{"compound": "Pd₉InSn₂", "space_group": "#164", "method": "LDA", "density of electronic states g(E) within roughly 0.4 eV on either side of the Fermi level [states/eV per atom]": 0.642}
{"compound": "Ti₂RhAl₃", "space_group": "#156", "method": "PBEsol", "single-crystal elastic constant C33 [GPa]": 270.6, "single-crystal elastic constant C44 [GPa]": 44.59, "VRH Poisson's ratio": 0.333, "longitudinal wave speed cL in a polycrystal [km/s]": 5.984, "transverse sound velocity vt of the polycrystalline aggregate [km/s]": 2.993, "elastic Debye temperature θD [K]": 399.7}
{"compound": "Cr2O", "space_group": "P-3m1", "system": "on the lattice of V2O", "method": "r²SCAN", "average nearest-neighbour interatomic distance [Å]": 2.094, "mean Cr-site bond distance (CN = 3) [Å]": 2.094}
{"compound": "Y2Pd4AlGa3", "space_group": "Amm2", "method": "MACE-MPA-0 (machine-learned potential)", "GH [GPa]": 21.75, "Hill-averaged Young's modulus [GPa]": 59.92, "VRH Poisson's ratio": 0.378, "longitudinal wave speed cL in a polycrystal [km/s]": 3.862, "transverse sound velocity vt of the polycrystalline aggregate [km/s]": 1.712, "elastic Debye temperature θD [K]": 216.4}
{"compound": "Rh₄Au", "space_group": "#87", "method": "HSE06", "density of electronic states g(E) within roughly 0.4 eV on either side of the Fermi level [states/eV per atom]": 0.917, "highest Γ-point phonon frequency of the simulation cell [cm⁻¹]": 225.0}
{"compound": "Ca3CdO4", "space_group": "Pmmm", "system": "-1% biaxial strain in the (001) plane", "method": "r2SCAN+D3(BJ)-ATM", "E_strained − E_unstrained [meV per atom]": 2.159, "mean biaxial stress (tension positive) [GPa]": -2.606}
{"compound": "Ga₂SeTe₂", "space_group": "#44", "system": "+2% biaxial strain in the (001) plane", "lab value": "unstrained Ga2SeTe2 (defect zincblende with ordered vacancy planes, F-43m): band gap 1.22 eV (optical transmission and reflectance)", "method": "HSE06", "computed direct gap Eg,dir [eV]": 1.847}
{"compound": "WSTe", "space_group": "#160", "system": "-1% biaxial strain in the (0001) plane", "method": "optB88-vdW", "computed direct gap Eg,dir [eV]": 1.467}
{"compound": "fct CoPt", "system": "-1.2% uniaxial strain along [110]", "lab value": "CoPt (P4/mmm): ordered moment 1.7 μB (for Co, on a powder)", "method": "BLYP", "density of electronic states g(E) within roughly 0.2 eV on either side of the Fermi level [states/eV per atom]": 1.098, "average electron speed at the Fermi level [10⁵ m/s]": 3.922, "spin polarization near the Fermi level [%]": -65.20, "maximum atom-resolved spin moment [μ_B]": 1.941}
{"compound": "ordered NbAs₀.₂₅P₀.₇₅", "space_group": "#25", "system": "-4.5% biaxial strain in the (001) plane", "method": "r²SCAN", "density of electronic states g(E) within roughly 0.2 eV on either side of the Fermi level [states/eV per atom]": 0.183, "E_strained − E_unstrained [meV per atom]": 79.06, "mean biaxial stress (tension positive) [GPa]": -17.45}
{"compound": "MgZnO2", "space_group": "R-3m", "method": "PBEsol", "average volume per atom [A^3/atom]": 9.5}
{"compound": "Sn₃Ge₃S₂Se₂Te₂", "space_group": "#8", "method": "MACE-MPA-0 (machine-learned potential)", "elastic Debye temperature θD [K]": 153.3}
{"compound": "InSeO₃F", "space_group": "#11", "method": "N12", "remark": "doubtful: it includes the strain energy of another functional's geometry", "enthalpy of formation [eV per atom]": -1.43}
{"compound": "W", "space_group": "#191", "method": "PBEsol", "density of electronic states g(E) within roughly 0.2 eV on either side of the Fermi level [states/eV per atom]": 1.262, "average electron speed at the Fermi level [10⁵ m/s]": 3.776}
{"compound": "CsK₂Br₃", "space_group": "#71", "method": "r²SCAN", "hole effective mass (harmonic mean over directions) [m₀]": 1.546, "energy relative to the P3̄m1 phase [meV per atom]": 10.49}
{"compound": "LiAlSi₂O₆", "space_group": "#21", "method": "PBEsol", "computed direct gap Eg,dir [eV]": 5.269}